Calculations on ZrTaWC3 (space group P-3m1, #164) (-2.4% uniaxial strain along [1-100]) with DFT-PBE yield a mean density of states in a window of roughly ±0.4 eV centred on E_F of 0.318 states/eV per atom.

With DFT-PBEsol, we obtain for Mn4Ir3RhSi4 (space group Pm) a mean density of states in a window of roughly ±0.4 eV centred on E_F of 0.513 states/eV per atom, a spin polarisation near the Fermi level of -18.28 % and a maximum local spin moment of 3.343 μB.

With DFT (LDA), we obtain for NiO (space group P4/nmm, #129) (on the lattice of SnO) a mean density of states in a window of roughly ±0.4 eV centred on E_F of 1.063 states/eV per atom, a spin polarisation near the Fermi level of -46.29 % and a maximum local spin moment of 0.847 μB. As measured, unstrained NiO (rocksalt (cubic), antiferromagnetic, Fm-3m) has an ordered moment of 1.77 μB (for Ni).

Calculations on CoPt (space group P63/mmc, #194) (spins ferromagnetic) with WC yield a mean density of states in a window of roughly ±0.4 eV centred on E_F of 1.106 states/eV per atom, a spin polarisation near the Fermi level of -61.33 % and a maximum local spin moment of 1.906 μB. Experimentally, CoPt (CuAuI type, P4/mmm) has an ordered moment of 1.6 μB (for Co, ordered).